Simulation summary

* cubic ordered Cd₀.₇₅Zn₀.₂₅Se (space group P4̄3m, cubic): r2SCAN+rVV10 mean atomic volume 26.8 Å³ per atom
* tetragonal TiNi₈InGa₆ (space group P4/mmm, tetragonal): r2SCAN+rVV10 mean atomic volume 12.4 Å³ per atom
* hexagonal triiron silicide (Fe₃Si) (space group P6₃/mmc, hexagonal), (101̄0) slab: RPBE DFT-RPBE adsorption energy E_ads of C 1.88 eV, DFT-RPBE adsorption energy E_ads of O 0.11 eV, ΔE_C* − ΔE_O* (RPBE) 1.77 eV
* orthorhombic PaSnGe (space group Cmcm, orthorhombic): DFT (r2SCAN) max. atomic moment 0.81 Bohr magnetons, volume magnetization μ_0M 0.00 T, Fermi-level spin polarization magnitude 0.00 %, ferromagnetic stabilization energy relative to the lowest competing magnetic order -8 meV per magnetic atom
* rhombohedral Sc₉Hf₄Al₇C₁₆ (0001) (space group R3m, rhombohedral): DFT (r2SCAN) r²SCAN adsorption energy E_ads of molecularly adsorbed CH₄ -0.23 eV
* triclinic LiBa₈Cu₃(AsO₄)₇(SO₄) (space group P1, triclinic): r2SCAN+U ΔE_f -2.21 eV per atom
* Na2ReO4 (space group Fd-3m): DFT (r2SCAN) ΔE_f -1.85 eV per atom
* orthorhombic La₂SnO (210) (space group Pnma, orthorhombic): DFT (r2SCAN) r²SCAN adsorption energy E_ads of molecularly adsorbed NH₃ -0.94 eV
* monoclinic SrCaMgTeO₆ (111) (space group Pc, monoclinic): DFT (r2SCAN) surface formation energy 1.43 J/m2
* CaPtO3 (space group Cmcm): hybrid DFT (HSE06) calculated VBM–CBM gap 3.09 eV
* NdO (space group Fm-3m): DFT (r2SCAN) ΔE_f -2.97 eV per atom [experiment: formation enthalpy -574.3 kJ/mol (rocksalt, powder, high temperature oxide melt solution calorimetry)]
* cubic Re₂FeNi₁₂Rh₈B₆ (space group Fm3̄m, cubic): DFT (r2SCAN) density 10.60 g/cm^3, energy relative to competing phases 24 meV atom⁻¹, cohesive energy 5.62 eV per atom, density of states at the Fermi energy 0.63 per eV per atom
* orthorhombic SrLaSbSe₄ (space group Pnma, orthorhombic): derived from HSE06, and from the study of doping limits (r2SCAN+rVV10, against HSE06's band edges) energy difference between the n-type and p-type doping limits 0.29 eV
* orthorhombic Nb₃I₇ (space group Cmce, orthorhombic): r2SCAN+rVV10 mean atomic volume 34.9 Å³ per atom
* orthorhombic ordered Pd₂In₀.₅Al₀.₅ (space group Pmc2₁, orthorhombic): RPBE DFT-RPBE adsorption energy E_ads of H -0.14 eV
* MgV2Si4O10(OH)F (space group P-1): r2SCAN+U max. atomic moment 2.22 Bohr magnetons, volume magnetization μ_0M 0.00 T, ferromagnetic stabilization energy relative to the lowest competing magnetic order -113 meV per magnetic atom
* orthorhombic Cs₂LiAlAs₂ (010) (space group Cmce, orthorhombic): r2SCAN+rVV10 ionization potential 1.39 eV
* monoclinic BiMg₈RhSn₁₄O₄₀ (space group Pm, monoclinic): hybrid DFT (HSE06) mean atomic volume 12.9 Å³ per atom
* trigonal Zr₁₆Al₄C₁₃S₇ (space group P3m1, trigonal): DFT (r2SCAN) ΔE_f -1.16 eV per atom
* CuSeO4 (space group P-1): DFT (r2SCAN) density 4.10 g/cm^3, energy relative to competing phases 18 meV atom⁻¹, cohesive energy 3.64 eV per atom
* trigonal ordered Cs₁.₅K₀.₅TeO₃ (space group P321, trigonal): r2SCAN+rVV10 net magnetization 0.00 μB/atom
* orthorhombic Nd₄SnBiON (010) (space group Pmn2₁, orthorhombic): DFT (r2SCAN) (remark: on (010), N next to Nd, H to N) r2SCAN energy of NH₃ fragments coadsorbed on neighboring sites -1.58 eV
* rhombohedral Ni₁₆GaSi₃₁ (space group R3m, rhombohedral): DFT (r2SCAN) mean atomic volume 13.2 Å³ per atom
* orthorhombic potassium tin trichloride (KSnCl₃) (space group Pnma, orthorhombic): r2SCAN+rVV10 ΔE_f -1.64 eV per atom
* (H3O)PbFe5(HSO4)6(SO4)6 (space group P1): r2SCAN+U mean atomic volume 12.5 Å³ per atom
* orthorhombic sodium monophosphide (NaP) (space group P2₁2₁2₁, orthorhombic), spin polarisation off: DFT (r2SCAN) density 2.11 g/cm^3, cohesive energy 2.74 eV per atom
* monoclinic CdZnBe₃S₅ (space group P2₁, monoclinic): r2SCAN+rVV10 shear modulus G 45 GPa, Young's modulus 115 GPa
* tetragonal PbLu₄Se₃ (100) (space group I4/mmm, tetragonal): r2SCAN+rVV10 surface formation energy 0.67 J/m2
* CsRb2K(TeO3)2 (space group P-3): hybrid DFT (HSE06) calculated E_g (direct) 5.15 eV
* tetragonal ordered Ba₀.₂Sr₀.₈O (space group I4/m, tetragonal): r2SCAN+rVV10 mean atomic volume 17.8 Å³ per atom
* emplectite BiCuS₂: hybrid DFT (HSE06) calculated E_g (direct) 1.48 eV [experiment: band gap 1.65 eV (approximate value)]
* triclinic Ag₂BiIClF₃ (space group P1̄, triclinic): hybrid DFT (HSE06) calculated E_g (direct) 2.97 eV, calculated E_gap with SO coupling 2.84 eV, density 5.13 g/cm^3, energy relative to competing phases 35 meV atom⁻¹